Calculations on CSiO4 in F-43m, #216 with PBE+rVV10L (remark: doubtful) yield a hole eff. mass (directional harmonic avg.) of 1.443 m_0.
Calculations on ordered PbZr0.5Ti0.5O3 in P4mm, #99 with PBEsol yield an atomic volume of 13.5 A^3/atom.
Calculations on 2H-NbS2 in P63/mmc (at 2 GPa) with rev-vdW-DF2 yield an electronic density of states near the Fermi level (within about 0.2 eV) of 0.880 states/eV per atom.
With PBEsol, we obtain for cubic Mo4GaSe8 (-1.2% biaxial strain in the (110) plane) an atomic volume of 19.7 A^3/atom. In experiments on unstrained Mo4GaSe8 (F-43m), the volume is 20.42 Å³/atom (300 K, diffraction).
With SevenNet-0 (machine-learned potential), we obtain for LiAgF2 in R-3m a bulk modulus B0 of 46 GPa.
Calculations on In4Sb3Bi in Pmm2, #25 (+1.5% shear strain between [010] and [001]) with MACE-MPA-0 (machine-learned potential) yield an E(ε) − E(0) of 0.585 meV per atom and a τ of 0.339 GPa.
Calculations on ordered Ba0.5Sr0.5TiO3 in Fm-3m, #225 (+1% uniaxial strain along [110], other dimensions held) with PET-OMAD-S (machine-learned potential) yield an E(ε) − E(0) of 1.225 meV per atom and a uniaxial tensile stress (negative in compression) of 3.174 GPa.
With AM05, we obtain for HfW2MoN4 in P3m1, #156 (+4.5% shear strain between [1-100] and [11-20]) an electronic density of states near the Fermi level (within about 0.2 eV) of 0.364 states/eV per atom.